Calculated properties

According to AM05, ordered Ba0.25Ca0.75O (space group Cmmm) (external pressure of 1.5 GPa) has a calculated band gap of 2.74 eV. At the DFT (PBEsol) level, BaYCu2Ge2 (space group P-3m1) shows a density of states within about 0.2 eV of the Fermi energy of 0.423 states/eV per atom. At the DFT (r2SCAN) level, ordered Hf0.75Zr0.25Sb0.5As0.5 (space group P-3m1) (+3% (10-10) biaxial strain, out-of-plane dimension fixed) shows an average distance from each atom to its closest neighbor of 2.767 Å, a shortest Sb–neighbor distance in the first coordination shell of 2.976 Å and a maximum distance from Sb to its first-shell neighbors of 3.038 Å. At the DFT-LDA level, Y3ScGa2Se6 (space group Cm) shows a density of states within about 0.4 eV of the Fermi energy of 0.492 states/eV per atom. According to DFT-LDA, CH4 (space group I-43m) (external pressure of 1.5 GPa) has an electron effective mass m* of 0.63 m0. According to RPA@PBEsol, VFe3 (space group Pm-3n) (remark: doubtful: it includes the strain energy of another functional's geometry) has a ΔE_f of -0.05 eV/atom. According to hybrid DFT (HSE06), ordered Ga0.625Al0.375Sb (space group R3m) (remark: doubtful: it includes the strain energy of another functional's geometry) has a ΔE_f of -0.26 eV/atom. At the OFR2 level, WMo5N3 (space group P3m1) shows a calculated band gap of 0.00 eV. According to mBJ, Sr2SbI (space group R-3m) has a hole effective mass (harmonic mean over directions) of 0.729 m0. According to DFT (PBEsol), Ti2CoNiSi2 (space group R3m) (biaxial ε_∥ = +2%, (0001) plane) (remark: doubtful: the average over energy may be far from the value at the Fermi level itself, and can even change the other way) has a density of states within about 0.2 eV of the Fermi energy of 0.730 states/eV per atom. According to DD-RSH-CAM, HfSi5N8 (space group I-4) has a calculated E_g (direct) of 5.381 eV. At the DFT (PBEsol) level, Zr2PdCu (space group P4/mmm) (+2% uniaxial strain along [110]) shows a density of states within about 0.2 eV of the Fermi energy of 1.040 states/eV per atom, an average Fermi velocity of 3.587 10⁵ m/s, a strain energy E_s of 1.905 meV atom⁻¹ and a uniaxial stress (tension positive) of 1.816 GPa. According to DFT (r2SCAN), ordered Ba0.5Sr0.5MgAg (space group Cmcm) has a volume per atom of 30.0 Å3/atom. According to sX-LDA, BaSr4SnS6 (space group C2/m) has a calculated band gap of 2.26 eV. According to DFT-LDA, RuS4 (space group C2/c) (remark: doubtful: it relaxed to a cell whose proportions differ from the given one's by over 8%) has a calculated band gap of 0.00 eV. According to PET-OMat-S (machine-learned potential), HT-TiPtGe has a volume per atom of 15.8 Å3/atom. At the r²SCAN+rVV10 level, Hf2Ni2SiGe3 (space group Amm2) shows a volume per atom of 15.2 Å3/atom. According to DFT (PBEsol), PdAu (space group Fd-3m) (remark: doubtful: the k-mesh, or the interpolation on it, may be too coarse) has a density of states within about 0.4 eV of the Fermi energy of 0.836 states/eV per atom. At the hybrid DFT (HSE06) level, EuMg5 (space group Cmmm) (remark: not the ground state) shows a density of states within about 0.2 eV of the Fermi energy of 0.382 states/eV per atom, a degree of spin polarisation around E_F of 1.52 %, a maximum site-projected spin moment of 7.050 μ_B and a ΔE (vs. P6/mmm phase) of 46.26 meV atom⁻¹. Experiment gives InAs (zinc blende, F-43m) a highest zone-centre phonon of 217.3 cm⁻¹ (300 K, Raman). At the DFT-LDA level, rock-salt InAs (space group Fm-3m) (remark: without LO-TO splitting) shows a top zone-centre optical mode of 129 cm-1. According to PET-OMAD-S (machine-learned potential), Zr2AuAg (space group Pmma) (remark: without LO-TO splitting) has a top zone-centre optical mode of 208 cm-1. According to mBEEF, PbSrPBr (space group R3m) (+1.5% uniaxial strain parallel to [1-100]) has an electron effective mass m* of 0.31 m0. According to DFT (r2SCAN), Ta7Ag6 (space group R-3m) has a calculated band gap of 0.00 eV. At the PET-OMAD-S (machine-learned potential) level, PbHgSe2 (space group R-3m) shows a Debye temperature from elastic wave velocities of 116.5 K. According to MS0, Mn3Pt2Fe3 (space group R-3m) (remark: not the ground state; doubtful: the run may have ended in a false, metastable or unconverged electronic or spin state) has a density of states within about 0.2 eV of the Fermi energy of 1.022 states/eV per atom, a degree of spin polarisation around E_F of -11.79 % and a maximum site-projected spin moment of 3.317 μ_B. According to hybrid DFT (HSE06), Hf5S3Se6Te (space group P3m1) has a calculated band gap of 0.00 eV. According to DFT (PBEsol), SrPdSb2O6 (space group R3) has a lowest Γ-point phonon frequency excluding acoustic modes (imaginary reported as negative) of 90.50 cm-1. When unstrained In2Ge2O7 (C2/m) is measured, the volume is 12.54 Å³/atom (diffraction). According to vdW-DF-cx, thortveitite-type In2Ge2O7 (space group C2/m) (-3.6% biaxial strain in the (100) plane) has a volume per atom of 12.8 Å3/atom. According to DFT-LDA, Hf4AlC3 (space group P6_3/mmc) (biaxial ε_∥ = +1%, (11-20) plane) has a calculated band gap of 0.00 eV. According to N12, BaCF (space group C2/m) (+3% shear strain between [100] and [010]) has a strain energy E_s of 1.270 meV atom⁻¹ and a τ of 0.653 GPa. At the PET-OMat-S (machine-learned potential) level, Pd2Cd (space group P6_3/mmc) shows a bulk modulus K of 124 GPa. According to HLE16, CrRuP (space group Pnma) (biaxial ε_∥ = +1.6%, (001) plane) has a maximum site-projected spin moment of 4.025 μ_B.